We ran DFT-r2SCAN on AgIrCu (P4/nmm) and found that its formation energy from the elements is 0.3 eV per atom.
When Mg2Cu2Al (Immm) is calculated with DFT-PBEsol, the cell volume per atom is 16 Å³/atom.
When InAl2As3 (Imm2) is calculated with DFT-PBEsol, the longitudinal sound velocity vl (polycrystalline) is 5.042 km/s, the transverse elastic wave velocity in the polycrystal is 2.799 km/s and the θD from the mean sound velocity is 319.6 K.
When In4TeSe2S (Cm) (-3% biaxial strain in the (100) plane) is calculated with HSE06+D3(BJ) (remark: without LO-TO splitting), the maximum zone-center phonon frequency (no LO-TO splitting) is 299 cm⁻¹.
We ran PET-OMat-S (machine-learned potential) on AgCu2Ti (I-4m2) and found that its K0 is 125 GPa.
When Sr4PBiO (I4mm) is calculated with HSEsol, the computed VBM–CBM gap is 1.7 eV.
In experiments on unstrained HgSe (F-43m), the highest zone-centre phonon is 132 cm⁻¹ (far-infrared reflectivity). We ran r2SCAN+D3(BJ) on HgSe (mercuric selenide) (Pnma) (-0.75% (100) biaxial strain) (remark: without LO-TO splitting) and found that its maximum zone-center phonon frequency (no LO-TO splitting) is 199 cm⁻¹.
We ran DFT-r2SCAN on Cd7S2Se2Te3 (C2/m) and found that its density of states within about 0.4 eV of the Fermi energy is 0.175 states/eV per atom.